First-principles data

Formula; Space group; System; Method; Mean atomic volume [A^3/atom]; experiment
PbZrO3; Amm2; -1% uniaxial strain along [010]; r²SCAN; 14.6; unstrained PbZrO3 (Amm2): volume = 14.36 Å³/atom (diffraction)
Li2ZnAl; Fm-3m; -; GGA-PBEsol; 14.4; -
RuPtAgAl; P-43m; -; PET-OMat-S (machine-learned potential); 15.2; -
IrAl3; Pm-3m; -; GGA-PBEsol; 14.2; -